PBE predicts that Cs2Te in #43 (remark: doubtful: it includes the strain energy of another functional's geometry) has a formation energy per atom of -0.96 eV per atom. When Cs2Te (Pnma) is measured, the formation enthalpy is -363 kJ/mol (at 298.15 K, by solution calorimetry). PET-OMat-S (machine-learned potential) gives MnFe2Pt3 in #123 a formation energy per atom of -0.27 eV per atom. PBE gives Zn3SSe2 in I-4m2 a formation energy per atom of -0.76 eV per atom. SevenNet-l3i5 (machine-learned potential) gives ordered W0.5Mo0.5Al5 in #149 a formation energy per atom of -0.23 eV per atom. PET-MAD-S 1.6 (machine-learned potential) predicts that In2Ga3AlSb6 in #156 has a formation energy per atom of -0.21 eV per atom. PBE predicts that MgO in Fm-3m has a formation energy per atom of -2.73 eV per atom. Experiment gives it a formation enthalpy of -601.7 kJ/mol (298 K, coarse-crystalline). rev-vdW-DF2 predicts that SnGe2Sb2Te6 in #160 has a formation energy per atom of -0.13 eV per atom. PBE+D3 predicts that LuTlPI in R3m (remark: doubtful: it includes the strain energy of another functional's geometry) has a formation energy per atom of -1.06 eV per atom. PET-OMAD-S (machine-learned potential) predicts that ordered Al0.5Ga0.5N in #51 (remark: doubtful: it includes the strain energy of another functional's geometry) has a formation energy per atom of -0.54 eV per atom. PBE+SOC gives LiAg2CuSe2 in #187 (remark: doubtful: it includes the strain energy of another functional's geometry) a formation energy per atom of -0.24 eV per atom. RPBE gives Bi2ScAlO6 in #123 (remark: doubtful: it includes the strain energy of another functional's geometry) a formation energy per atom of -1.82 eV per atom. PBE predicts that ordered Sb0.5PAs0.5Ga in #44 has a formation energy per atom of -0.03 eV per atom. PBEsol gives TaNbRu2 in P4/mmm a formation energy per atom of -0.25 eV per atom. PBE gives ordered Cu3Sn0.5Si0.5 in #25 (remark: doubtful: it includes the strain energy of another functional's geometry) a formation energy per atom of 0.01 eV per atom. PBE predicts that PdNi in #166 (started as R-3m) has a formation energy per atom of 0.05 eV per atom. PBE predicts that NaBaZrBiO6 in #129 has a formation energy per atom of -2.19 eV per atom. r2SCAN+rVV10 predicts that HfPdS4 in P2/m has a formation energy per atom of -1.03 eV per atom. SevenNet-0 (machine-learned potential) gives ordered Mg0.5Cd0.25Zn0.25O in #123 a formation energy per atom of -1.86 eV per atom. r2SCAN+D3(BJ) gives CsAu3SbCl in #156 (remark: doubtful: it relaxed to a cell whose proportions differ from the given one's by over 8%) a formation energy per atom of -0.37 eV per atom. PET-OMat-S (machine-learned potential) gives ordered Sc0.6In0.2Al0.2N in #44 a formation energy per atom of -1.29 eV per atom. PBEsol gives SbAlAs2 in #156 a formation energy per atom of 0.03 eV per atom. PBEsol gives MoNb2N3 in #12 a formation energy per atom of -0.92 eV per atom. PBEsol gives CoAsO3 in #161 a formation energy per atom of -1.03 eV per atom. optB88-vdW gives LiAg2Al in #225 a formation energy per atom of -0.27 eV per atom. r2SCAN gives Sr2InTaO6 in #12 a formation energy per atom of -3.00 eV per atom. rSCAN gives AgAlTe2 in #160 (remark: doubtful: it includes the strain energy of another functional's geometry) a formation energy per atom of -0.31 eV per atom. MACE-MPA-0 (machine-learned potential) predicts that Sr2TiNbO6 in #87 has a formation energy per atom of -3.12 eV per atom. PBE predicts that ordered CdIn1.5Ga0.5O4 in #166 has a formation energy per atom of -1.48 eV per atom. PBEsol predicts that MgZn2O3 in P3m1 has a formation energy per atom of -1.89 eV per atom. r2SCAN+D3(BJ) predicts that WSTe in #160 has a formation energy per atom of -0.47 eV per atom. PBE+D3(BJ) gives ordered ZrS1.25Se0.75 in #6 a formation energy per atom of -1.37 eV per atom. PBEsol predicts that NiW3 in Fm-3m has a formation energy per atom of 0.26 eV per atom.